Simulation summary

Within DFT-LDA, Bi4O4TeSe (Cmmm) is found to have a mixing energy relative to Bi2O2Se and Bi2O2Te in the I4/mmm structure of 8.673 meV/atom. full-Heusler MnCo2Sn (+2.25% shear strain between [110] and [001]) was studied in PET-OMat-S (machine-learned potential), where its strain-induced change in total energy equals 2.363 meV/atom and its σ_shear equals 2.494 GPa. tetragonal TaAuPtPd (I-4m2, #119) was studied in SevenNet-0 (machine-learned potential), where its modulus of rigidity (Hill average) equals 50.35 GPa, its Young's modulus (Voigt–Reuss–Hill average) equals 141.2 GPa, its C11 equals 278.6 GPa, its C12 equals 231.9 GPa, its C13 equals 207.7 GPa and its C33 equals 317.9 GPa. Within SOGGA, HfPt (P4/nmm) is found to have a V/N of 18.1 A^3/atom. Measurements on HfPt (Pm-3m) find a volume of 16.85 Å³/atom (diffraction). Within DFT (PBEsol), orthorhombic Tl4InP3S3 (Pmm2, #25) is found to have a compression modulus of 30 GPa. trigonal CaEu3Sn8 (P-3m1, #164) was studied in DFT (PBEsol), where its calculated E_gap equals 0.00 eV. rhombohedral CaLaNO (R3m, #160) was studied in DFT (PBEsol), where its ΔHf equals -2.19 eV/atom. Within rev-vdW-DF2, tetragonal HfNbSn (I4/mmm, #139) is found to have a calculated E_gap of 0.00 eV. InBi (I4/m) was studied in DFT (PBEsol), where its calculated E_gap equals 0.00 eV. rhombohedral Ti2BTe (R-3m, #166) was studied in r2SCAN meta-GGA, where its ΔHf equals -0.64 eV/atom. Within PET-MAD-S 1.6 (machine-learned potential), orthorhombic Ga4AlN4Sb (Imm2, #44) is found to have a ΔHf of -0.41 eV/atom. zinc-blende MgSe (F-43m) (+3% biaxial strain in the (110) plane) was studied in r2SCAN meta-GGA, where its calculated lowest direct bandgap equals 2.941 eV. As measured, unstrained MgSe (zinc blende, F-43m) has a band gap of 4.05 eV (300 K).